First-principles data

Task: estimate the phonons alone in r2SCAN, at 300 K result for La2NiN in Cmcm.
Answer: electron mean free path λ at room temperature (r2SCAN, with any SOC correction) 3.8 nm and ρ_ph(300 K) from r2SCAN with any SOC correction 51.48 μΩ cm

Task: estimate the PBEsol result for YCo2Ge2 in I4/mmm (wavelength: 633, thickness: 10).
Answer: CIELAB a* 1, yellowness (b*) -4, chroma C* 4, solar absorptance of a flat surface 46 %, visible light transmission (VLT) at 10 nm film thickness 36 % and spectral width of the hyperbolic region 0.00 eV

Task: estimate the HSE06 result for cristobalite-type BAsO4 in I-4, tetragonal.
Answer: calculated direct band gap 7.30 eV

Experimentally, Cu3As (P-3c1) has a volume of 13.48 Å³/atom (diffraction).
Q: What does r2SCAN give for Cu3As in Pm-3m?
A: The volume is 12.7 Å^3/atom.

Q: What does Boltzmann equation in r2SCAN give for MgIn2N2 in R-3m?
A: The off-diagonal share of the lattice thermal conductivity at room temperature from r2SCAN Boltzmann transport is 1.70 %, the max-to-min anisotropy ratio of the phonon thermal conductivity at room temperature from r²SCAN BTE calculations is 1.07, the lowest principal lattice thermal conductivity at room temperature from the phonon Boltzmann equation with r2SCAN force constants is 9.24 W m-1 K-1, the average relative linewidth ⟨Γ/ω⟩ at room temperature from the r2SCAN phonon Boltzmann equation is 2.78 % and the average lattice thermal conductivity at room temperature (r2SCAN) is 9.7 W m-1 K-1.

Q: What does r2SCAN+rVV10 give for Dy2GeO5 in C2/c, monoclinic?
A: The shear modulus μ is 57 GPa and the elastic modulus is 141 GPa.

Task: estimate the perturbation theory (r2SCAN) result for CdGaSbS in Pmn21 (temperature: 300, bands: hse06, carriers: holes, doping: 19).
Answer: AMSET input high-frequency relative permittivity 9.2

Task: estimate the r2SCAN+U result for Ba3Fe3SbSi2O14 in P321, trigonal.
Answer: shear modulus μ 38 GPa and elastic modulus 102 GPa

Q: What does Boltzmann equation in r2SCAN+rVV10, with Mg's mass set to 65.4 give for MgZn4Te5 in P3m1 (temperature: 300, mass of: Mg, mass: 65.4)?
A: The relative weight of four-phonon processes in the scattering of heat-conducting phonons at room temperature after changing the mass of one atomic species (r2SCAN Boltzmann transport) is 21.8 %, the mean free path above which phonons carry half of the heat at room temperature (Boltzmann transport equation, r²SCAN, altered mass for one element) is 267.9 nm, the lattice thermal conductivity along the a axis at room temperature from the Boltzmann transport equation in r2SCAN with the atomic mass of one element changed is 11.23 W m-1 K-1, the b-axis lattice thermal conductivity at room temperature (BTE, r2SCAN) with the atomic mass of one element changed is 11.23 W m-1 K-1 and the r²SCAN Boltzmann transport lattice thermal conductivity κ_lat along c at room temperature with an artificial mass for one element is 7.07 W m-1 K-1.

As measured, BaGd2S4 (Pnma) has a density of 5.19 g/cm³ (CaFe2O4 type, X-ray density).
Task: estimate the r2SCAN result for BaGd2S4 in Pnma, orthorhombic.
Answer: density ρ 5.21 g cm⁻³, formation energy ΔE_cp relative to the most competing phases -64 meV/atom and cohesive energy of the solid 5.57 eV per atom

Q: What does r2SCAN give for the Ca2In2O5(141) surface in Pnma, orthorhombic?
A: The surface energy σ is 1.26 J/m2.

Task: estimate the r2SCAN result for La4AuTe3 in Pm-3m, cubic.
Answer: volume 33.4 Å^3/atom

Q: What does r2SCAN give for Lu4B3C4 in C2/m?
A: The density ρ is 9.40 g cm⁻³, the formation energy ΔE_cp relative to the most competing phases is -14 meV/atom, the cohesive energy of the solid is 6.68 eV per atom and the DOS at the Fermi level is 0.16 per eV per atom.

Q: What does r2SCAN give for ordered AgGa0.5Al0.5SeS in C2, monoclinic?
A: The r2SCAN-BTE κ_l ∥ a at room temperature is 0.66 W m-1 K-1, the lattice thermal conductivity along the b axis at room temperature (BTE, r2SCAN) is 0.48 W m-1 K-1, the lattice contribution to the c-axis thermal conductivity at room temperature from Boltzmann transport theory at the r2SCAN level is 0.72 W m-1 K-1, the Λ_50 at room temperature (phonon BTE, r2SCAN) is 3.4 nm, the isotopically pure average lattice thermal conductivity at room temperature (r2SCAN, BTE) is 0.58 W m-1 K-1 and the four-phonon scattering rate of heat-carrying phonons normalized to their total rate at room temperature (Boltzmann equation, r2SCAN functional) is 24.3 %.

Q: What does r2SCAN with the coupling to phonons give for YPd3S4 in Pm-3n, cubic?
A: The Sommerfeld constant γ from r2SCAN is 17.75 mJ/(mol K²).

Q: What does r2SCAN give for Ruddlesden–Popper Sr3V2O7 in I4/mmm, tetragonal (remark: the magnetic order is undecided)?
A: The highest magnetic moment on any atom is 0.81 μB, the spontaneous magnetization is 0.16 T, the absolute spin polarisation at the Fermi level is 100 % and the lowest energy among non-FM spin configurations, referenced to FM is 0.0 meV per magnetic atom.

Q: What does r2SCAN+rVV10 give for YCu2Ge2 in I4/mmm, tetragonal?
A: The compression modulus is 115 GPa.

Q: What does r2SCAN give for the Fe2Ni(001) surface in Cmcm, orthorhombic?
A: The surface energy σ is 2.46 J/m2.

Task: estimate the G0W0 from HSE06 with spin-orbit coupling result for zinc-blende AlSb.
Answer: signed inversion gap at the G0W0 level (negative when bands are inverted) 2.39 eV and energy margin of the class assignment at the G0W0 level 2.39 eV

Q: What does r2SCAN+rVV10 give for Li5YS4 in Immm, orthorhombic?
A: The r2SCAN Boltzmann-transport lattice thermal conductivity κ_l along the best-conducting direction at room temperature is 7.16 W m-1 K-1.

Q: What does r2SCAN+rVV10 give for Y5Sb4Te in Immm?
A: The shear modulus μ is 42 GPa and the elastic modulus is 104 GPa.

Q: What does r2SCAN's harmonic phonons, and in part a learned potential's expansion of a structure that it relaxed and DFT didn't give for wurtzite GaN in P63mc?
A: The zero-point renormalization of the band gap (r2SCAN phonons) is -240 meV, the ΔE_g(300 K) vs. the clamped-nuclei gap (r²SCAN phonons) is -305 meV and the temperature coefficient of the bandgap dE_g/dT around 300 K using r2SCAN phonons is -0.392 meV/K.

Task: estimate the revTPSS result for Ta3Al in Cmcm, orthorhombic.
Answer: density ρ 13.89 g cm⁻³ and DOS at the Fermi level 0.45 per eV per atom

Q: What does r2SCAN+rVV10 give for CdSbP in C2, monoclinic?
A: The r2SCAN-BTE κ_l ∥ a at room temperature is 3.29 W m-1 K-1, the lattice thermal conductivity along the b axis at room temperature (BTE, r2SCAN) is 2.18 W m-1 K-1, the lattice contribution to the c-axis thermal conductivity at room temperature from Boltzmann transport theory at the r2SCAN level is 2.46 W m-1 K-1, the Λ_50 at room temperature (phonon BTE, r2SCAN) is 56.3 nm, the isotopically pure average lattice thermal conductivity at room temperature (r2SCAN, BTE) is 2.59 W m-1 K-1 and the four-phonon scattering rate of heat-carrying phonons normalized to their total rate at room temperature (Boltzmann equation, r2SCAN functional) is 10.0 %.